Simulation summary

Within r²SCAN, cubic ruthenium diselenide is found to have a cell volume per atom of 18 A^3/atom. When RuSe2 (Pa-3) is measured, the volume is 17.41 Å³/atom (diffraction).
Within PBE+U, samarium chromite (#62) (remark: in its own antiferromagnetic order; 4f moments left out) is found to have a net magnetization of 0.0 Bohr magnetons per atom.